Experimentally, unstrained Ni2La (Fd-3m) has a volume of 16.29 Å³/atom (diffraction). We ran r2SCAN on C15 Ni2La (space group Fd-3m, #227) ((111)-plane biaxial strain: +1.5%) and found that its V/N is 16.5 Å³ per atom.
We ran PBE on CuAgLiSe2 (space group C2/m, #12) and found that its V/N is 23.3 Å³ per atom.
When Bi2FeAlO6 (space group R3) (-0.75% biaxial strain in the (0001) plane) is calculated with PBE, the V/N is 12.1 Å³ per atom.
We ran r2SCAN on Sn2GeSi2 (space group Imm2, #44) (uniaxial strain ε = -1.2% along [100]) and found that its V/N is 25.9 Å³ per atom.
When BAl3As4 (space group Amm2, #38) (Imm2 ordered phase) is calculated with GFN1-xTB (tight binding), the V/N is 19.5 Å³ per atom.
When VNb2TaC4 (space group R3m) (+0.5% uniaxial strain along [0001]) is calculated with PBE, the V/N is 10.7 Å³ per atom.
Experimentally, NaO3Cl (P21/c) has a volume of 14.67 Å³/atom (diffraction). We ran rSCAN on NaO3Cl (space group P21/m, #11) and found that its V/N is 13.4 Å³ per atom.
When MoSSe (space group P-6m2) (-1.5% biaxial strain in the (0001) plane) is calculated with PBE+D3(BJ), the V/N is 18.0 Å³ per atom.